Co-Be-Ga compound CoBeGa₂ (I4/mmm) | a learned potential, on a structure that the potential relaxed and DFT didn't | volume by a learned potential, on a structure that it relaxed and DFT didn't 11.86 Å³ per atom | formation energy by a learned potential, on a structure that it relaxed and DFT didn't -0.084 eV per atom | energy above rivals by a learned potential, on a structure that it relaxed and DFT didn't 193 meV per atom
rubidium potassium selenide (RbKSe) (Pnma) | a learned potential, on a structure that the potential relaxed and DFT didn't | volume by a learned potential, on a structure that it relaxed and DFT didn't 35.86 Å³ per atom | formation energy by a learned potential, on a structure that it relaxed and DFT didn't -1.214 eV per atom | energy above rivals by a learned potential, on a structure that it relaxed and DFT didn't 56 meV per atom
lithium yttrium oxide (LiYO₄) (C2) | a learned potential, on a structure that the potential relaxed and DFT didn't | volume by a learned potential, on a structure that it relaxed and DFT didn't 11.73 Å³ per atom | formation energy by a learned potential, on a structure that it relaxed and DFT didn't -2.102 eV per atom | energy above rivals by a learned potential, on a structure that it relaxed and DFT didn't 132 meV per atom
Lu-Y-Pd-Cu compound Lu₇Y₂Pd₄Cu₂ (I4/mmm) | a learned potential, on a structure that the potential relaxed and DFT didn't | volume by a learned potential, on a structure that it relaxed and DFT didn't 21.85 Å³ per atom | formation energy by a learned potential, on a structure that it relaxed and DFT didn't -0.576 eV per atom | energy above rivals by a learned potential, on a structure that it relaxed and DFT didn't 21 meV per atom
B₂O₃ (Cc) | a learned potential, on a structure that the potential relaxed and DFT didn't | volume by a learned potential, on a structure that it relaxed and DFT didn't 11.36 Å³ per atom | formation energy by a learned potential, on a structure that it relaxed and DFT didn't -2.644 eV per atom | energy above rivals by a learned potential, on a structure that it relaxed and DFT didn't 43 meV per atom; vs measured: B2O3 (P3121): volume = 9.05 Å³/atom (diffraction); B2O3 (amorphous): formation enthalpy = -1254.5 kJ/mol (298 K)
GeSb₂O₆ (P312) | a learned potential, on a structure that the potential relaxed and DFT didn't | volume by a learned potential, on a structure that it relaxed and DFT didn't 12.10 Å³ per atom | formation energy by a learned potential, on a structure that it relaxed and DFT didn't -1.631 eV per atom | energy above rivals by a learned potential, on a structure that it relaxed and DFT didn't 105 meV per atom
zirconium titanium tantalum phosphide (Zr₂TiTaP₂) (Immm) | a learned potential, on a structure that the potential relaxed and DFT didn't | volume by a learned potential, on a structure that it relaxed and DFT didn't 16.56 Å³ per atom | formation energy by a learned potential, on a structure that it relaxed and DFT didn't -1.152 eV per atom | energy above rivals by a learned potential, on a structure that it relaxed and DFT didn't 45 meV per atom
iridium copper boride (IrCuB) (Fddd) | a learned potential, on a structure that the potential relaxed and DFT didn't | volume by a learned potential, on a structure that it relaxed and DFT didn't 11.89 Å³ per atom | formation energy by a learned potential, on a structure that it relaxed and DFT didn't -0.082 eV per atom | energy above rivals by a learned potential, on a structure that it relaxed and DFT didn't 68 meV per atom; vs measured: IrCuB (Fdd2): volume = 11.74 Å³/atom (diffraction)
Pb3Bi2O3 (P21/m) | a learned potential, on a structure that the potential relaxed and DFT didn't | volume by a learned potential, on a structure that it relaxed and DFT didn't 24.29 Å³ per atom | formation energy by a learned potential, on a structure that it relaxed and DFT didn't -0.786 eV per atom | energy above rivals by a learned potential, on a structure that it relaxed and DFT didn't 63 meV per atom
NaLi3Bi2 (P63/mmc) | a learned potential, on a structure that the potential relaxed and DFT didn't | volume by a learned potential, on a structure that it relaxed and DFT didn't 22.77 Å³ per atom | formation energy by a learned potential, on a structure that it relaxed and DFT didn't -0.504 eV per atom | energy above rivals by a learned potential, on a structure that it relaxed and DFT didn't 42 meV per atom
ZrNi2P2 (I4/mmm) | a learned potential, on a structure that the potential relaxed and DFT didn't | volume by a learned potential, on a structure that it relaxed and DFT didn't 12.82 Å³ per atom | formation energy by a learned potential, on a structure that it relaxed and DFT didn't -0.915 eV per atom | energy above rivals by a learned potential, on a structure that it relaxed and DFT didn't 95 meV per atom
scandium magnesium indium boride (ScMg₆In₃B₈) (P3m1) | a learned potential, on a structure that the potential relaxed and DFT didn't | volume by a learned potential, on a structure that it relaxed and DFT didn't 13.61 Å³ per atom | formation energy by a learned potential, on a structure that it relaxed and DFT didn't -0.247 eV per atom | energy above rivals by a learned potential, on a structure that it relaxed and DFT didn't 23 meV per atom
CaNiZnSi (Cmcm) | a learned potential, on a structure that the potential relaxed and DFT didn't | volume by a learned potential, on a structure that it relaxed and DFT didn't 17.74 Å³ per atom | formation energy by a learned potential, on a structure that it relaxed and DFT didn't -0.450 eV per atom | energy above rivals by a learned potential, on a structure that it relaxed and DFT didn't 33 meV per atom
Ti-Rh-In compound Ti₆RhIn (Pm-3) | a learned potential, on a structure that the potential relaxed and DFT didn't | volume by a learned potential, on a structure that it relaxed and DFT didn't 16.74 Å³ per atom | formation energy by a learned potential, on a structure that it relaxed and DFT didn't -0.248 eV per atom | energy above rivals by a learned potential, on a structure that it relaxed and DFT didn't 76 meV per atom
palladium copper hydride (Pd₂CuH₂) (I4/mmm) | a learned potential, on a structure that the potential relaxed and DFT didn't | volume by a learned potential, on a structure that it relaxed and DFT didn't 9.13 Å³ per atom | formation energy by a learned potential, on a structure that it relaxed and DFT didn't -0.089 eV per atom | energy above rivals by a learned potential, on a structure that it relaxed and DFT didn't 6 meV per atom
barium cadmium germanide (Ba₆CdGe₂) (P-62m) | a learned potential, on a structure that the potential relaxed and DFT didn't | volume by a learned potential, on a structure that it relaxed and DFT didn't 39.60 Å³ per atom | formation energy by a learned potential, on a structure that it relaxed and DFT didn't -0.383 eV per atom | energy above rivals by a learned potential, on a structure that it relaxed and DFT didn't 83 meV per atom
Ru₂Os₂B₄H (P3m1) | a learned potential, on a structure that the potential relaxed and DFT didn't | volume by a learned potential, on a structure that it relaxed and DFT didn't 9.24 Å³ per atom | formation energy by a learned potential, on a structure that it relaxed and DFT didn't -0.174 eV per atom | energy above rivals by a learned potential, on a structure that it relaxed and DFT didn't 67 meV per atom
lithium calcium nickel silicide (LiCaNiSi) (Cmcm) | a learned potential, on a structure that the potential relaxed and DFT didn't | volume by a learned potential, on a structure that it relaxed and DFT didn't 19.38 Å³ per atom | formation energy by a learned potential, on a structure that it relaxed and DFT didn't -0.367 eV per atom | energy above rivals by a learned potential, on a structure that it relaxed and DFT didn't 74 meV per atom
barium magnesium molybdenum nitride (Ba₂MgMoN₄) (P2₁) | a learned potential, on a structure that the potential relaxed and DFT didn't | volume by a learned potential, on a structure that it relaxed and DFT didn't 17.87 Å³ per atom | formation energy by a learned potential, on a structure that it relaxed and DFT didn't -0.898 eV per atom | energy above rivals by a learned potential, on a structure that it relaxed and DFT didn't 18 meV per atom
Cs₃Pt₂Ge₂F (Cmcm) | a learned potential, on a structure that the potential relaxed and DFT didn't | volume by a learned potential, on a structure that it relaxed and DFT didn't 32.91 Å³ per atom | formation energy by a learned potential, on a structure that it relaxed and DFT didn't -0.905 eV per atom | energy above rivals by a learned potential, on a structure that it relaxed and DFT didn't 61 meV per atom
lanthanum magnesium beryllium silicide (La₅Mg₂Be₄Si₆) (P-4m2) | a learned potential, on a structure that the potential relaxed and DFT didn't | volume by a learned potential, on a structure that it relaxed and DFT didn't 20.35 Å³ per atom | formation energy by a learned potential, on a structure that it relaxed and DFT didn't -0.565 eV per atom | energy above rivals by a learned potential, on a structure that it relaxed and DFT didn't 40 meV per atom
NbP₅O₁₅ (C2) | a learned potential, on a structure that the potential relaxed and DFT didn't | volume by a learned potential, on a structure that it relaxed and DFT didn't 13.52 Å³ per atom | formation energy by a learned potential, on a structure that it relaxed and DFT didn't -2.365 eV per atom | energy above rivals by a learned potential, on a structure that it relaxed and DFT didn't 54 meV per atom
Sn4Sb3Te2 (P-3m1) | a learned potential, on a structure that the potential relaxed and DFT didn't | volume by a learned potential, on a structure that it relaxed and DFT didn't 29.25 Å³ per atom | formation energy by a learned potential, on a structure that it relaxed and DFT didn't -0.099 eV per atom | energy above rivals by a learned potential, on a structure that it relaxed and DFT didn't 54 meV per atom
KBSe2 (C2/c) | a learned potential, on a structure that the potential relaxed and DFT didn't | volume by a learned potential, on a structure that it relaxed and DFT didn't 24.48 Å³ per atom | formation energy by a learned potential, on a structure that it relaxed and DFT didn't -0.739 eV per atom | energy above rivals by a learned potential, on a structure that it relaxed and DFT didn't 29 meV per atom
PdCTe (P-3m1) | a learned potential, on a structure that the potential relaxed and DFT didn't | volume by a learned potential, on a structure that it relaxed and DFT didn't 18.24 Å³ per atom | formation energy by a learned potential, on a structure that it relaxed and DFT didn't -0.188 eV per atom | energy above rivals by a learned potential, on a structure that it relaxed and DFT didn't 74 meV per atom
LiHgB₃O₆ (P2₁/c) | a learned potential, on a structure that the potential relaxed and DFT didn't | volume by a learned potential, on a structure that it relaxed and DFT didn't 10.85 Å³ per atom | formation energy by a learned potential, on a structure that it relaxed and DFT didn't -2.276 eV per atom | energy above rivals by a learned potential, on a structure that it relaxed and DFT didn't 40 meV per atom
K₂H₄Te₂O₇ (P2₁) | a learned potential, on a structure that the potential relaxed and DFT didn't | volume by a learned potential, on a structure that it relaxed and DFT didn't 14.76 Å³ per atom | formation energy by a learned potential, on a structure that it relaxed and DFT didn't -1.330 eV per atom | energy above rivals by a learned potential, on a structure that it relaxed and DFT didn't 47 meV per atom
cesium lithium aluminum hydride (Cs₂LiAlH₆) (Fm-3m) | a learned potential, on a structure that the potential relaxed and DFT didn't | volume by a learned potential, on a structure that it relaxed and DFT didn't 14.52 Å³ per atom | formation energy by a learned potential, on a structure that it relaxed and DFT didn't -0.297 eV per atom | energy above rivals by a learned potential, on a structure that it relaxed and DFT didn't 74 meV per atom
Sr-Cu-Zn compound SrCuZn₂ (R-3m) | a learned potential, on a structure that the potential relaxed and DFT didn't | volume by a learned potential, on a structure that it relaxed and DFT didn't 21.87 Å³ per atom | formation energy by a learned potential, on a structure that it relaxed and DFT didn't -0.151 eV per atom | energy above rivals by a learned potential, on a structure that it relaxed and DFT didn't 25 meV per atom
Sc-Tc-Be compound Sc₂TcBe (Fm-3m) | a learned potential, on a structure that the potential relaxed and DFT didn't | volume by a learned potential, on a structure that it relaxed and DFT didn't 16.39 Å³ per atom | formation energy by a learned potential, on a structure that it relaxed and DFT didn't -0.104 eV per atom | energy above rivals by a learned potential, on a structure that it relaxed and DFT didn't 104 meV per atom
Li4AlSi2 (P-4m2) | a learned potential, on a structure that the potential relaxed and DFT didn't | volume by a learned potential, on a structure that it relaxed and DFT didn't 15.37 Å³ per atom | formation energy by a learned potential, on a structure that it relaxed and DFT didn't -0.189 eV per atom | energy above rivals by a learned potential, on a structure that it relaxed and DFT didn't 88 meV per atom
Sc-Mg-Al compound ScMg₂Al₃ (P-3m1) | a learned potential, on a structure that the potential relaxed and DFT didn't | volume by a learned potential, on a structure that it relaxed and DFT didn't 18.74 Å³ per atom | formation energy by a learned potential, on a structure that it relaxed and DFT didn't -0.221 eV per atom | energy above rivals by a learned potential, on a structure that it relaxed and DFT didn't 84 meV per atom